First-principles data

monoclinic LiNaTaNbSe6 [#8], superlattice, 1/1 stacking; PET-OMat-S (machine-learned potential); formation energy -0.7 eV per atom
tetragonal AuCu3 [#139]; BEEF-vdW; formation energy 0.0 eV per atom [experimental value: AuCu3 (Pm-3m): formation enthalpy -29 kJ/mol (320 K)]